DFT results

According to HSE06+D3(BJ), CN2OS2 (No. 19) (at 4 GPa) has a theoretical band gap of 3.06 eV. At the r2SCAN meta-GGA level, ReSSe (No. 216) shows a theoretical band gap of 0.62 eV. When ReSSe (alloy, P-1) is measured, the optical gap is 1.39 eV (exciton peak in optical absorption). According to HSE06 hybrid DFT, Mg4KSb3 (No. 123) has a theoretical band gap of 1.13 eV. At the BLYP level, Ge2N2O (No. 36) (+2% uniaxial strain along [010]) shows a theoretical band gap of 1.99 eV. According to HSE06 hybrid DFT, Sr2HfO4 (Pbam) has a theoretical band gap of 5.03 eV. According to evGW@r2SCAN, HfSi5C6 (No. 146) (+1.5% biaxial strain in the (0001) plane) has a theoretical band gap of 2.35 eV. At the DFT-LDA level, Mg3Ba2Si (No. 166) shows a theoretical band gap of 0.00 eV. According to HSE06 hybrid DFT, zinc aluminum telluride (No. 227) has a theoretical band gap of 1.18 eV. According to WC, SnIn2Te5 (No. 1) has a theoretical band gap of 0.61 eV. At the DFT-LDA level, ordered AlP0.75Sb0.25 (No. 121) shows a theoretical band gap of 1.05 eV. According to DFT-LDA, LaH2I (No. 164) has a theoretical band gap of 1.90 eV. According to rVV10, Mo2TiTe6 (R-3) (on the lattice of Hf2TiTe6) has a theoretical band gap of 0.00 eV. According to LAK, orthorhombic caesium lead bromide (+0.8% uniaxial strain along [010]) has a theoretical band gap of 3.39 eV. According to GW (G₀W₀@PBEsol), TiSe2Br2 (No. 12) (on the lattice of ZrSe2Br2) has a theoretical band gap of 1.78 eV. At the DFT-LDA level, tetragonal silver indium disulfide shows a theoretical band gap of 0.22 eV. Measurements on AgInS2 (I-42d) find a band gap of 1.9 eV (chalcopyrite, direct, at unspecified low temperature, electroreflectance). At the r2SCAN meta-GGA level, AgGaSe2 (Pmn21) shows a theoretical band gap of 0.00 eV. In experiments on AgGaSe2 (I-42d), the band gap is 1.76 eV (powder, room-temperature reflectance).